DFT results

Vashishta (force field) run on alpha-cristobalite SiO2 (P41212) finished: average volume per atom = 13.5 A^3/atom; vs measured: volume = 14.27 Å³/atom (diffraction)